Simulation summary

| Formula | Functional | V/N [A^3/atom] | measured |
|---|---|---|---|
| B2 LuPd | vdW-DF2 | 21.9 | volume 20.04 Å³/atom (diffraction) |